Computed values

Within HSE06 hybrid DFT, bismuth manganite in #15 is found to have a calculated minimum direct band gap of 1.41 eV and a mass per unit volume of 8.44 g/cm^3. In experiments on it, the band gap is 0.9 eV (monoclinic distorted perovskite, powder, soft X-ray emission and absorption). In experiments on BiMnO3 (perovskite), the density is 8.43 g/cm³ (from unit-cell volume).
sodium manganese trifluoride in #160 was studied in r2SCAN+U, where its site magnetic moment (max.) equals 4.05 μB, its μ0M equals 0.00 T and its E(lowest non-FM order) − E(FM) equals -20 meV per magnetic atom.